Computed values

Li2AuAs (space group Fm-3m) by PW91 (remark: doubtful: the cell is unstable against strain in DFT) → elastic constant C11 31.32 GPa, elastic constant C12 70.32 GPa, elastic constant C44 39.90 GPa
Au2In3Sb (space group R3m) by PBEsol → formation energy -0.18 eV/atom
Ti2N2O (space group Cmcm), at 4 GPa by PET-OMat-S (machine-learned potential) → volume 13.5 Å³/atom
GaPbTe (space group R-3m), -1.5% biaxial strain parallel to (0001), zero out-of-plane strain by r²SCAN+rVV10 → density of states within about 0.2 eV of the Fermi level 0.462 states/eV per atom, energy relative to the unstrained cell 3.394 meV/atom, mean in-plane stress, positive in tension -1.242 GPa
RuNiSi2 (space group P2_1), -2% [001] uniaxial strain by PBEsol → lowest optical phonon at the zone centre (negative if imaginary) 141.2 cm⁻¹
Li4NCl (space group R-3m), -2% (0001) biaxial strain by GLLB-SC → calculated band gap 4.05 eV
Ir3Pd (space group Pm-3m), on the lattice of Ni3Pd by PET-OMat-S (machine-learned potential) → shear modulus (Hill average) 287.4 GPa, Young's modulus (Hill average) 766.3 GPa, elastic constant C11 1010 GPa, elastic constant C12 644.1 GPa, elastic constant C44 389.1 GPa, Poisson's ratio (Hill average) 0.333
pyrochlore Sc2Ge2O7, +0.8% (111) biaxial strain by MACE-MPA-0 (machine-learned potential) → volume 10.5 Å³/atom
hexagonal Ni2In (space group P63/mmc), at 4 GPa by PBEsol → volume 13.1 Å³/atom; vs experiment: Ni2In (P63/mmc) at ambient pressure: volume = 13.56 Å³/atom (diffraction)
SiTe2 (space group P-3m1) by vdW-DF-C09 → lowest optical phonon at the zone centre (negative if imaginary) 83.21 cm⁻¹
alpha-CsCl (space group Pm-3m), at 1 GPa by WC → calculated band gap 5.18 eV; vs experiment: CsCl (CsCl type, Pm-3m) at ambient pressure: band gap = 8.3 eV (mostly low-temperature values)
Ba2FeMoSe6 (space group I4/m), at 6 GPa by r²SCAN+rVV10 → density of states within about 0.2 eV of the Fermi level 0.785 states/eV per atom, spin polarisation near the Fermi level 5.99 %, largest spin moment on one atom 2.834 μB